antifluorite K2ReCl6 (Fm-3m): theory against experiment

Bulk modulus. Calculations give 21 GPa with r2SCAN+rVV10. In the lab it is 16.1 GPa.

Volume. Calculations give 29.16 Å³/atom with MACE-MPA-0 (machine-learned potential), 27.84 Å³/atom with HSE06, 25.73 Å³/atom with PBEsol, 28.32 Å³/atom with PET-OMat-S (machine-learned potential), 28.35 Å³/atom with PBE, 25.55 Å³/atom with r2SCAN+rVV10 and 26.71 Å³/atom with r2SCAN. In the lab it is 26.64 Å³/atom (diffraction).

Formation energy. Calculations give -1.58 eV/atom with r2SCAN, -1.329 eV/atom with PBE, -1.458 eV/atom with HSE06, -1.634 eV/atom with r2SCAN+rVV10, -1.31 eV/atom with PBEsol and -1.467 eV/atom with PET-OMat-S (machine-learned potential). Experiment gives -1333 kJ/mol, or -1.535 eV/atom (formation enthalpy).

Lattice constant a. Calculations give 9.748 Å with PBEsol. Experiment gives 9.86 Å (K2PtCl6 type), 9.88 Å (K2PtCl6 type (J1_1)), 9.843 Å (K2PtCl6 type) and 9.795 Å (K2PtCl6 type).

Density. Calculations give 3.3 g/cm³ with r2SCAN, 3.394 g/cm³ with PBEsol, 3.45 g/cm³ with r2SCAN+rVV10, 3.16 g/cm³ with HSE06 and 3.11 g/cm³ with PBE. Measurements give 3.32 g/cm³ (J1_1 type, X-ray density) and 3.34 g/cm³.

Curie-Weiss temperature. Calculations give -106 K with r2SCAN+rVV10. Measurements give -55 K, -88 K (magnetic susceptibility) and -90 K (magnetic susceptibility).